Computed values

rev-vdW-DF2 run on Sr₂P (R3̄m) finished: volume per atom = 42 Å^3/atom
PBEsol run on CsMgBeCl₅ (P1) finished: B0 = 8 GPa
PET-MAD-S 1.6 (machine-learned potential) run on KNaAg₂Se₂ (P3̄m1) finished: enthalpy of formation = -0.8 eV atom⁻¹
MACE-MPA-0 (machine-learned potential) run on YbPdLi₄ (F4̄3m) finished: volume per atom = 18 Å^3/atom
PBEsol run on γ''-NbNi₃ (I4/mmm), +2% uniaxial strain along [001] finished: volume per atom = 12 Å^3/atom [experiment: unstrained NbNi3 (I4/mmm): volume = 12.14 Å³/atom (diffraction)]
CAM-B3LYP run on RbBaSrO₆I (R3), on the lattice of CsBaSrO6I finished: calculated Eg = 7.0 eV
PET-OMat-S (machine-learned potential) run on Ta2Sn (P63/mmc), on the lattice of Ta2Al (remark: without LO-TO splitting) finished: highest Γ-point phonon frequency = 245 1/cm
r2SCAN+D4+SOC run on Be2Zn3Se4Te (Imm2) (remark: doubtful: it includes the strain energy of another functional's geometry) finished: enthalpy of formation = -0.8 eV atom⁻¹
HSE06+D3(BJ) run on Sr₃Bi₂S₄Te₂ (R3̄m) finished: elastic stiffness constant C13 = 32.59 GPa, elastic stiffness constant C33 = 67.26 GPa, elastic stiffness constant C44 = 38.96 GPa, ν_VRH = 0.239
SG4 run on CaAg₂Zn₂ (I4/mmm) finished: B0 = 67 GPa
HSE06 run on MgWN₂ (P6₃mc) finished: calculated Eg^dir = 1.987 eV, directionally averaged hole effective mass (harmonic mean) = 0.536 mₑ
r²SCAN run on La2GaCoO6 (R-3) finished: lowest optical-branch frequency at the BZ center (negative for an imaginary mode) = 59.09 1/cm